Calculated properties

monoclinic SrMoF7 (strontium molybdenum fluoride) [No. 4] | r²SCAN+U | magnetic moment on the molybdenum atom: 0.55 μB
tetragonal Ta-Mn-Pt compound TaMnPt2 [No. 123] | r²SCAN | magnetic moment on the tantalum atom: -0.72 μB | magnetic moment on the manganese atom: 3.11 μB
monoclinic KUCl6 (potassium uranium chloride) [No. 5] | r²SCAN+U | magnetic moment on the uranium atom: 1.11 μB
orthorhombic Bi3CuO6 (bismuth copper oxide) [No. 36] | r²SCAN | magnetic moment on the copper atom: 0.13 μB
tetragonal MnNiGe (manganese nickel germanide) [No. 129] | r²SCAN | magnetic moment on the manganese atom: 3.53 μB | magnetic moment on the nickel atom: -0.19 μB | magnetic moment on the germanium atom: -0.13 μB [measured: MnNiGe (Pnma): ordered moment = 2.75 μB (for Mn)]
Sc3Cu2In4 [C2/m] | r²SCAN | magnetic moment on the copper atom: 0.03 μB
rhombohedral Cu2MnCr3O8 (copper manganese chromium oxide) [No. 166] | r²SCAN+U | magnetic moment on the copper atom: -0.35 μB | magnetic moment on the manganese atom: 2.85 μB | magnetic moment on the chromium atom: 2.42 μB
orthorhombic Fe-Co compound Fe3Co [No. 71] | r²SCAN | magnetic moment on the cobalt atom: 1.93 μB
monoclinic V-Ru-Rh compound V3RuRh6 [No. 11] | r²SCAN | magnetic moment on the ruthenium atom: -0.17 μB
triclinic EuP2S7Tl2 [No. 2] | r²SCAN+rVV10 | magnetic moment on the europium atom: 6.42 μB
C14 Co2Mg | r²SCAN | magnetic moment on the magnesium atom: -0.10 μB
monoclinic Mo2Mn4Ga3C3 (molybdenum manganese gallium carbide) [No. 15] | r²SCAN | magnetic moment on the molybdenum atom: 0.05 μB
rhombohedral EuSn2Br6 (europium tin bromide) [No. 166] | r²SCAN+rVV10 | magnetic moment on the europium atom: 6.87 μB
Mg3MnO2(BO3)2 [C2/m] | r²SCAN+U | magnetic moment on the manganese atom: 2.78 μB
orthorhombic YbPd2Si (ytterbium palladium silicide) [No. 62] | r²SCAN | magnetic moment on the ytterbium atom: 0.36 μB
Ra2ScIrO6 [Fm-3m] | r²SCAN | magnetic moment on the iridium atom: 0.81 μB | magnetic moment on the oxygen atom: 0.14 μB